1. LiCoPO4 (space group Cc, No. 9): r²SCAN+U shear modulus 28 GPa, Young's modulus 74 GPa; vs measured: LiCoPO4 (Pnma): Young's modulus 106 GPa (polycrystal, 98% dense, nanoindentation)
2. FeSb4 (space group C2/m, No. 12): r²SCAN shear modulus 27 GPa, Young's modulus 71 GPa
3. Ca3AsP2 (space group P-62m, No. 189): r²SCAN+rVV10 shear modulus 35 GPa, Young's modulus 86 GPa
4. SrLa3Te4 (space group Cmmm, No. 65): r²SCAN+rVV10 ratio of the second-greatest to the greatest of the three principal plasma energies 0.88, share of sunlight that a flat surface absorbs 59 %, transmittance of daylight through a film 10 nm thick 80 %, plasmonic quality −ε1/ε2 at 633 nm 0.00, reflectance at 633 nm 23 %, contrast of the reflectance between polarisations at 633 nm 4 points
5. Rb2PbO2 (space group P-1, No. 2): Kwant, on bands from HSE06 with spin-orbit coupling tunnelling current at a reverse bias of 0.3 V -3.7 log₁₀ of A/cm²
6. BaYCd4 (space group P6/mmm, No. 191): linear response in r²SCAN electron-phonon coupling λ in r2SCAN 0.51
7. ZnMnTi2O6 (space group R3): r²SCAN energy of formation -2.74 eV/atom
8. clinoenstatite-type MgGeO3: AMSET without the carriers' screening of phonons (r²SCAN's bands fitted to HSE06's, with spin-orbit coupling) mobility of electrons at 900 K by AMSET 11 cm²/(V s), peak power factor with electrons at 900 K by AMSET 2.2 μW/(cm K²), Seebeck coefficient with 10¹⁹ electrons per cm³ at 900 K by AMSET -293 μV/K, peak figure of merit with electrons at 900 K for an assumed lattice 0.17, mobility of electrons at 900 K by AMSET along the second-best axis 10 cm²/(V s), rate at which polar phonons scatter electrons in the pure crystal at 900 K 396.8 per ps
9. chalcopyrite AgAlSe2 (space group I-42d): HSE06 computed least direct gap 2.30 eV, computed band gap with spin-orbit coupling 2.25 eV, density 4.90 g/cm³, energy above competing phases -75 meV/atom; vs measured: band gap 2.55 eV (chalcopyrite), band gap 2.55 eV, density 5.07 g/cm³ (chalcopyrite, X-ray)
10. Rb2TlSbBr6 (space group Fm-3m, No. 225): HSE06 computed least direct gap 1.25 eV
11. YRhGa3Ge (space group Cmcm, No. 63), spin-orbit: if heavy: r²SCAN phonon-limited resistivity at 300 K along the best direction in r2SCAN, with any correction for spin-orbit coupling 19.07 μΩ cm, ratio of the highest to the lowest resistivity by direction in r2SCAN, with any correction for spin-orbit coupling 1.96, phonon-limited resistivity at 77 K by Ziman's formula in r2SCAN, with any correction for spin-orbit coupling 5.25 μΩ cm, rise of the phonon-limited resistivity with temperature at 300 K 0.350 % per K, Drude lifetime of the electrons at 300 K in r2SCAN, with any correction for spin-orbit coupling 9.1 fs, plasma energy in r2SCAN, with any correction for spin-orbit coupling 4.41 eV
12. Sr2Co(SeO3)3 (space group P-1, No. 2): r²SCAN+U largest atomic moment 2.60 μB, magnetisation 0.00 T, lead of parallel spins over the best other order -1 meV per magnetic atom
13. DyTcFe (space group Imma): r²SCAN bulk modulus 130 GPa
14. NiAs-type TiSb: LDA bulk modulus 106 GPa
15. ZnIn2Se4 (space group I-4): ensemble Monte Carlo (on r²SCAN's valleys corrected by HSE06) mean velocity of electrons over their first 50 nm at 100 kV/cm 3.16 10⁷ cm/s, drift velocity of electrons at 100 kV/cm 0.79 10⁷ cm/s
16. LaMg4Zn2 (space group Cmmm, No. 65): r²SCAN bulk modulus 48 GPa